Compound & Space group & System & Theory & Remark & Result & experimental value \\
\hline
Ca4As2ClBr & P2/m, no. 10 & - & r2SCAN & - & lowest zone-center optical phonon frequency (negative if imaginary) 58.92 1/cm & - \\
Pb2GeSn & P3m1 & - & r2SCAN & - & electronic DOS in a window of about ±0.2 eV centered on the Fermi energy 0.171 states/eV per atom & - \\
LaAuGa2 & R-3m, no. 166 & (0001) plane strained biaxially by -1.5% & HSE06 & without LO-TO splitting & highest phonon wavenumber at q = 0 (without LO–TO splitting) 192 1/cm & - \\
Ta2ZnAl & Amm2 & +3% biaxial strain in the (001) plane & HSEsol & - & average volume per atom 17 Å3/atom & - \\
WRuCoNi & Pmmm & - & rev-vdW-DF2 & doubtful: it includes the strain energy of another functional's geometry & formation energy per atom 0.0 eV per atom & - \\
In4GaAs5 & I-4 & on the lattice of In4GaP5 & HSE06 & - & calculated smallest valence-to-conduction band gap at the same k-point 1.206 eV & In0.8Ga0.2As (alloy, zinc blende, F-43m): band gap 0.55 eV (film, 77 K, photoluminescence) \\
Ca2Ni & I4/mcm, no. 140 & - & PBEsol & - & formation energy per atom 0.0 eV per atom & - \\
Nb5Al & Cmmm, no. 65 & - & PBEsol & - & electronic DOS in a window of about ±0.2 eV centered on the Fermi energy 0.882 states/eV per atom; Hill shear modulus 52.50 GPa; modulus of elasticity (Hill average) 142.9 GPa; Poisson's ratio from the Hill-averaged bulk and shear moduli 0.361; longitudinal sound velocity v_l (polycrystalline) 5.530 km/s; transverse acoustic velocity v_T in polycrystalline form 2.577 km/s & - \\
CuGeF6 & P-1, no. 2 & - & WC & doubtful: it includes the strain energy of another functional's geometry & formation energy per atom -2.0 eV per atom & - \\
AgCu2SbTe4 & I-42m, no. 121 & - & r2SCAN & - & formation energy per atom -0.1 eV per atom & - \\
α-quartz GeO2 & P3_121, no. 152 & +3% biaxial strain in (0001), no Poisson relaxation & PET-OMAD-S (machine-learned potential) & without LO-TO splitting & highest phonon wavenumber at q = 0 (without LO–TO splitting) 904 1/cm & unstrained GeO2 (P3121): highest zone-centre phonon 960 cm⁻¹ (Raman) \\
MgZn4Se3Te2 & Cm, no. 8 & - & r²SCAN-L & doubtful: it includes the strain energy of another functional's geometry & formation energy per atom -0.8 eV per atom & - \\